With PET-OMAD-S (machine-learned potential), we obtain for BaCaAuSb (F-43m) a lowest optical phonon at the zone centre (negative if imaginary) of 40.07 cm⁻¹.
Calculations on triclinic Rb2InBiIBr5 (P1) (on the lattice of K2InBiIBr5) with GGA-PBEsol yield a lowest optical phonon at the zone centre (negative if imaginary) of 27.95 cm⁻¹.
With TM, we obtain for rhombohedral KAg2YCl6 (R-3) a volume of 28.7 Å³ per atom.
With HSE, we obtain for orthorhombic Hf3TaPd2Sb6 (Fmm2) a volume of 21.5 Å³ per atom.
Experimentally, CuNbO3 (C2/m) has a = 9.499, b = 8.439, c = 6.768 Å (powder X-ray diffraction, on the paper's own axes). With r²SCAN, we obtain for monoclinic CuNbO3 (C2/m) (-1.5% biaxial strain in the (100) plane) a lattice constant a of 9.596 Å, a lattice constant b of 8.421 Å, a lattice constant c of 6.644 Å, a density of 5.061 g/cm³, a mean distance to the nearest neighbour of 1.837 Å and a shortest distance from O to its first shell of neighbours of 1.792 Å.
Calculations on tetragonal PtAuZn (I4mm) with r²SCAN yield a resistivity times mean free path, ρλ (in the basal plane) of 10.26 10⁻¹⁶ Ω m² and a resistivity times mean free path, ρλ (along c) of 10.20 10⁻¹⁶ Ω m².
Calculations on MgTlO6I (P312) (at 12 GPa) with r2SCAN+rVV10 yield a calculated smallest direct gap of 1.816 eV.
With LDA (VWN), we obtain for orthorhombic CaAgCuSi2 (F222) a density of states within about 0.4 eV of the Fermi level of 0.313 states/eV per atom.
Calculations on Hg4As5P3 (P1) with GGA-PBEsol yield a transverse speed of sound in a polycrystal of 1.897 km/s and an elastic Debye temperature of 214.7 K.
Calculations on tetragonal MgBeGe2As4 (I-4) (on the lattice of MgBeSi2As4) with GGA-PBEsol yield a lowest optical phonon at the zone centre (negative if imaginary) of 64.70 cm⁻¹.
Calculations on orthorhombic BaSrMgAs2 (Cmc2_1) (at 2 GPa) with GGA-PBEsol yield a lowest optical phonon at the zone centre (negative if imaginary) of 67.04 cm⁻¹.
With r²SCAN, we obtain for monoclinic ZrNbSi2O7 (C2) (on the lattice of ZrVSi2O7) (remark: doubtful: a missing or small moment may come from starting with too little spin, or none) a calculated band gap of 0.00 eV.